First-principles data

r2SCAN+rVV10 run on PdSe2F (C2221) finished: electronic density of states near the Fermi level (within about 0.2 eV) = 0.487 states/eV per atom
TM run on PtGe2 (Fm-3m) finished: cell volume per atom = 17.8 A^3/atom [experimental value: PtGe2 (Pnnm): volume = 17.39 Å³/atom (diffraction)]